Calculated properties

Within hybrid DFT (HSE06), Al substituting for Cr in L12 CrPt3 (space group Pm-3m) (1 in 8) is found to have a mean density of states in a window of roughly ±0.4 eV centred on EF of 0.735 states/eV per atom, a spin polarisation of the electronic states near the Fermi level of 35.32 %, a net μ_spin per cell of 20.02 μ_B and a maximum site-projected spin moment of 3.434 μ_B. Within AM05+U, the strontium scandium titanium oxide Sr₃ScTi₂O₉ (space group P-3m1, No. 164) is found to have a mean density of states in a window of roughly ±0.4 eV centred on EF of 0.412 states/eV per atom. the niobium molybdenum vanadium sulfide Nb₂MoVS₈ (space group P-6m2, No. 187) was studied in DFT (r2SCAN), where its mean density of states in a window of roughly ±0.4 eV centred on EF equals 0.276 states/eV per atom, its spin polarisation of the electronic states near the Fermi level equals -37.25 % and its maximum site-projected spin moment equals 1.005 μ_B. Within DFT (PBEsol), Sn substituting for Ge in TiVGe (space group P4/nmm) (1 in 8) is found to have a mean density of states in a window of roughly ±0.4 eV centred on EF of 0.622 states/eV per atom. Within hybrid DFT (HSE06), intermetallic UPtAl (space group P-62m, No. 189) is found to have a mean density of states in a window of roughly ±0.4 eV centred on EF of 0.420 states/eV per atom, a spin polarisation of the electronic states near the Fermi level of 5.77 % and a maximum site-projected spin moment of 2.075 μ_B. Experiment gives UPtAl (P-62m) an ordered moment of 1.18 μB (for U, 2 K, polarised neutron diffraction in 9.6 T). Within DFT (PBEsol), the rhodium palladium platinum oxide Rh₄PdPt₃O₈ (space group R-3m, No. 166) is found to have a mean density of states in a window of roughly ±0.4 eV centred on EF of 0.219 states/eV per atom and a formation energy referenced to the R-3m phases of RhPdO₂ and RhPtO₂ of 0.864 meV/atom. Y substituting for Mg in AlB2-type MgB2 (space group P6/mmm) (1 in 8) was studied in DFT (PBEsol), where its mean density of states in a window of roughly ±0.4 eV centred on EF equals 0.209 states/eV per atom. L21 NbCo₂Al was studied in optPBE-vdW, where its mean density of states in a window of roughly ±0.4 eV centred on EF equals 0.493 states/eV per atom and its maximum site-projected spin moment equals 1.002 μ_B. In experiments on it, the ordered moment is 0.67 μB (for Co).